Simulation summary

r2SCAN meta-GGA gives monoclinic NbWCo2 [No. 11] a magnetic moment per atom of 0.00 μB per atom.
r2SCAN meta-GGA predicts that tetragonal Hf2MnIn [No. 123] has a magnetic moment per atom of 0.00 μB per atom.
r2SCAN+U+rVV10 predicts that monoclinic YBiCo2Se5 [No. 11] has a magnetic moment per atom of 0.00 μB per atom.
r2SCAN+rVV10 gives triclinic LaVS4 [No. 1] a magnetic moment per atom of 0.00 μB per atom.
r2SCAN meta-GGA predicts that orthorhombic ZnFe2S4 [No. 40] has a magnetic moment per atom of 0.00 μB per atom.
r2SCAN meta-GGA predicts that tetragonal Ir3Cu5 [No. 123] has a magnetic moment per atom of 0.00 μB per atom.
HSE06 hybrid DFT gives monoclinic W2Si2O7 [No. 12] a magnetic moment per atom of 0.00 μB per atom.
r2SCAN meta-GGA gives wurtz-kesterite Cu2ZnGeS4 a magnetic moment per atom of 0.00 μB per atom.
r2SCAN meta-GGA gives ZnInHfN3 [P63mc] a magnetic moment per atom of 0.00 μB per atom.
r2SCAN meta-GGA predicts that triclinic CaSi2Sb [No. 2] has a magnetic moment per atom of 0.00 μB per atom.
r2SCAN+D4 predicts that trigonal Sb2Po2Se [No. 164] has a magnetic moment per atom of 0.00 μB per atom.
r2SCAN+rVV10 gives tetragonal LaVP2 [No. 129] a magnetic moment per atom of 0.50 μB per atom.
r2SCAN+U predicts that Fe3RhO6 [Cm] has a magnetic moment per atom of 0.00 μB per atom.
r2SCAN+U gives V2O3 [Ibca] a magnetic moment per atom of 0.00 μB per atom.
r2SCAN meta-GGA predicts that tetragonal TaVMn2Sb2 [No. 115] has a magnetic moment per atom of 0.33 μB per atom.
r2SCAN+rVV10 predicts that monoclinic Mg2Fe2Se5 [No. 12] has a magnetic moment per atom of 0.00 μB per atom.
r2SCAN meta-GGA gives MgCuZn3 [P3m1] a magnetic moment per atom of 0.00 μB per atom.
r2SCAN meta-GGA predicts that hexagonal Fe8P [No. 194] has a magnetic moment per atom of 2.28 μB per atom.
r2SCAN+rVV10 predicts that CaCr2Te4 [Fd-3m] has a magnetic moment per atom of 0.86 μB per atom.
r2SCAN+rVV10 gives orthorhombic InNbO3 [No. 29] a magnetic moment per atom of 0.00 μB per atom.
r2SCAN+U predicts that orthorhombic NiSnO3 [No. 63] has a magnetic moment per atom of 0.00 μB per atom.
r2SCAN meta-GGA gives orthorhombic W4MnSi2 [No. 65] a magnetic moment per atom of 0.00 μB per atom.
r2SCAN meta-GGA predicts that triclinic GaMo3N5 [No. 1] has a magnetic moment per atom of 0.00 μB per atom.
r2SCAN meta-GGA gives Mg3W5Ag2 [Cmme] a magnetic moment per atom of 0.00 μB per atom.
r2SCAN meta-GGA gives TiNiSi-type MnNiSi a magnetic moment per atom of 1.02 μB per atom. As measured, it has a saturation moment per atom of 0.8733 μB (saturation magnetization).
r2SCAN meta-GGA gives hexagonal V2CN [No. 194] a magnetic moment per atom of 0.00 μB per atom.
r2SCAN+rVV10 gives orthorhombic GeV2S5 [No. 21] a magnetic moment per atom of 0.00 μB per atom.
r2SCAN+rVV10 gives In4As2S3 [P3m1] a magnetic moment per atom of 0.00 μB per atom.
r2SCAN+rVV10 predicts that monoclinic Sn3O2 [No. 4] has a magnetic moment per atom of 0.00 μB per atom.
r2SCAN meta-GGA predicts that BaWF8 [P-42m] has a magnetic moment per atom of 0.00 μB per atom.
r2SCAN+rVV10 gives orthorhombic SnSe3 [No. 62] a magnetic moment per atom of 0.00 μB per atom.
r2SCAN+rVV10 predicts that Th2OsTe [P63/mmc] has a magnetic moment per atom of 0.00 μB per atom.